compound, space group, system, method, remark, theoretical E_gap [eV], observed
MoSSe, -, "free-standing 2D crystal, +1.5% in-plane biaxial strain", r²SCAN, -, 1.32, -
SnSb2Te4, -, sheet, HSE, "doubtful: the step to a band edge, which was taken from another method's bands, may not hold here", 0.81, -
WS2, -, "free-standing 2D crystal, +3% in-plane biaxial strain", MS2, -, 1.25, -
WMoSe4, P-6m2, -0.8% biaxial strain in the (0001) plane, GGA-PBEsol, -, 0.87, "Mo0.5W0.5Se2 (monolayer, P63/mmc): optical gap 1.65 eV (monolayer, 12 K, photoluminescence)"
K2TaNbO6, R3m, at 4 GPa, WC, doubtful, 1.73, KTa0.5Nb0.5O3 (alloy) at ambient pressure: band gap 3.6 eV
GeSi3O8, #5, -1.5% [010] uniaxial strain, GLLB-SC, -, 8.30, -
In4Al2As3Sb3, P3m1, +0.8% uniaxial strain along [11-20], GGA-PBEsol, -, 0.00, -
SnMo2TiSe8, #12, -2% [001] uniaxial strain, GGA-PBEsol, -, 0.00, -
orthorhombic SiS2, -, (001) plane strained biaxially by +2.4%, LDA, -, 2.52, -
Hf2LaKO6, #38, -, HSE06@PBE, -, 5.49, -
Bi3Se4, #166, +0.8% [1-100] uniaxial strain, r2SCAN+rVV10, -, 0.00, -
Ni4GeSi3, #6, "[100] axis strained by +1.5%, remaining dimensions unchanged", LDA, -, 0.00, -
tetradymite-type Sb2SeTe2, -, (0001) plane strained biaxially by +2.25%, rVV10, -, 0.00, "unstrained Sb2SeTe2 (R-3m): band gap 0.34 eV (296 K, optical transmission)"
IrCo3Si4, R3, +1% uniaxial strain along [0001], r2SCANh, -, 0.00, -
tetragonal scheelite KO4I, -, -, PBE0@PBE, -, 5.21, -
TiMg2SiO6, #146, -, HSE03, -, 4.99, -